Simulation summary

At the HSE level, silver aluminum sulfide (AgAlS2) (No. 115) (at 0.5 gigapascals) shows a volume of 21.2 Å³/atom. In the lab, AgAlS2 (P3m1) at ambient pressure shows a volume of 18.14 Å³/atom (diffraction).
At the r²SCAN level, calcium platinum nitride (CaPtN) (No. 131) shows a volume of 16.8 Å³/atom.